First-principles data

PET-OMAD-S (machine-learned potential) predicts that Sc5AlN6 [C2/m, #12] (+0.8% (001) biaxial strain) has a V/N of 10.8 Å^3/atom. DFT-LDA gives K2PtCl6-type rubidium hexachlorotitanate a V/N of 24.4 Å^3/atom. Measurements on Rb2TiCl6 (Fm-3m) find a volume of 27.13 Å³/atom (diffraction).